Computed values

CoNi₄Al₅ (space group P3m1, No. 156), P = 2 GPa by DFT (r2SCAN) → computed energy band gap 0.0 eV
ordered RbKZnSi₀.₅Ge₀.₅ (space group Cm, No. 8), ordering with Cm symmetry, 67% of pairs unlike by HSE12s → computed energy band gap 0.7 eV
RaCaScBiO6 (space group F-43m) by LAK → computed energy band gap 2.4 eV
NaSbTe₂ (space group Fdd2, No. 43) by LAK (remark: doubtful: the cells may differ in a second way, such as a distortion that only some of them made, so their differences needn't come from the stated change) → computed energy band gap 0.9 eV; vs measured: NaSbTe2 (alloy, Fm-3m): band gap = 0.47 eV
Mg₄CdHgS₆ (space group P1, No. 1) by WC → computed energy band gap 2.0 eV
PbBi2S4 (space group R-3m) by hybrid DFT (HSE06) → computed energy band gap 1.4 eV
ordered K₀.₅Na₀.₅TlCl₄ (space group I4̄, No. 82), under uniaxial strain of -3% in the [100] direction, other dimensions fixed by hybrid DFT (HSE06) → computed energy band gap 3.4 eV
Zn4STe3 (space group P3m1) by CAM-B3LYP → computed energy band gap 3.9 eV
NbSn₂S₂Se₄ (space group P3m1, No. 156), (0001) biaxial strain, ε = +2.4% by DFT-LDA → computed energy band gap 0.0 eV
Y₃Pd₂Mg (space group P4/mmm, No. 123) by DFT (r2SCAN) → computed energy band gap 0.0 eV
SiCN₂ (space group Pmn2₁, No. 31) by HSE06+D3(BJ) → computed energy band gap 2.8 eV
Pt2Ge3 (space group P63/mmc), on the lattice of Pt2Si3 by DFT (PBEsol) → computed energy band gap 0.0 eV
4Hc-TaSe₂, (0001) biaxial strain, ε = +1% by HSE06+D3(BJ) → computed energy band gap 0.0 eV; vs measured: unstrained TaSe2 (2H, P63/mmc): band gap = 0 eV (a metal, no gap)
MgCd3S2Se2 (space group R3m) by hybrid DFT (HSE06) → computed energy band gap 1.9 eV
InSnCu₂ (space group P3̄m1, No. 164), ordering with P3̄m1 symmetry, 25% of pairs unlike by DFT-LDA → computed energy band gap 0.0 eV
YFe2NiGa4 (space group R-3m) by r²SCAN+rVV10 → computed energy band gap 0.0 eV
Hf₄V₂Ge₅ (space group Ibam, No. 72) by DFT (PBEsol) → computed energy band gap 0.0 eV
RhSnTe (space group P2₁/c, No. 14), P = 1.5 GPa by optB88-vdW (remark: doubtful: the gap is so narrow that the bands may be crossed or inverted) → computed energy band gap 0.1 eV
ordered Cd₀.₂₅Hg₀.₅Zn₀.₂₅S (space group Ama2, No. 40) by hybrid DFT (HSE06) → computed energy band gap 1.3 eV
C9H6AuClN3PS3 (space group P-1), at 4 GPa by r²SCAN+D4 → computed energy band gap 2.8 eV
Sr₂CoGe (space group R3m, No. 160), under uniaxial strain of +2% in the [0001] direction, other dimensions fixed by DFT (PBEsol) → computed energy band gap 0.0 eV
Li₂TaO₃ (space group Immm, No. 71) by PBEsol+SOC → computed energy band gap 0.0 eV
HfZrTaTe₆ (space group P3m1, No. 156) by v2-sregTM → computed energy band gap 0.0 eV
MgYAg₂ (space group P4/mmm, No. 123) by SG4 → computed energy band gap 0.0 eV